Computed values

Ti₂Rh₂GaAl (space group P-6m2) was studied in MACE-MPA-0 (machine-learned potential), where its min. optical phonon freq. at Γ (imag. as negative) equals -95.90 cm^-1. CsSnBiBr6 (space group P312) was studied in r2SCAN, where its calculated lowest direct band-gap energy E_dir equals 2.901 eV. Hg₂Cd₃Se₃Te₂ (space group Cm) (using the Hg₂Zn₃Se₃Te₂ cell parameters) was studied in HSE06, where its mean nearest-neighbor separation equals 2.592 angstrom and its avg. NN distance at the Cd site (4 neighbors) equals 2.623 angstrom. In experiments on MnCoGe (hexagonal Ni2In-type, P63/mmc), the ordered moment is 2.4 μB (for Mn, NMR). Within HSE06, MnCoGe (space group P6₃/mmc) (uniaxial strain ∥ [11-20]: -2.25%) is found to have a density of states within about 0.2 eV of the Fermi energy of 0.282 states/eV per atom, a spin polarization near the Fermi level of -17.41 % and a highest spin magnetic moment among all atomic sites of 3.949 Bohr magnetons. Within PBEsol, TaNb₃O₈F₄ (space group Pmm2) (remark: doubtful) is found to have a hole effective mass (harmonic mean over directions) of 1.423 m_0. Within PET-MAD-S 1.6 (machine-learned potential), YScTl₂Se₄ (space group P-1) (ordered, space group P-1) is found to have a bulk modulus of 41 GPa. In experiments on unstrained Bi2S3 (Pnma), the volume is 24.91 Å³/atom (diffraction). bismuth(III) sulfide (space group Pccn) (+0.8% (001) biaxial strain) was studied in PBEsol, where its average volume per atom equals 28 A^3/atom. Within r2SCAN+D3(BJ), Zr₃Se₂ (space group I4/mmm) (at p = 3 GPa) is found to have a unit-cell parameter a of 3.602 angstrom, a c lattice constant of 15.88 angstrom, a crystallographic density D_x of 6.961 g cm⁻³, a mean nearest-neighbor separation of 2.730 angstrom, a smallest first-neighbour distance of selenium of 2.713 angstrom and a maximum distance from Se to its first-shell neighbors of 2.796 angstrom.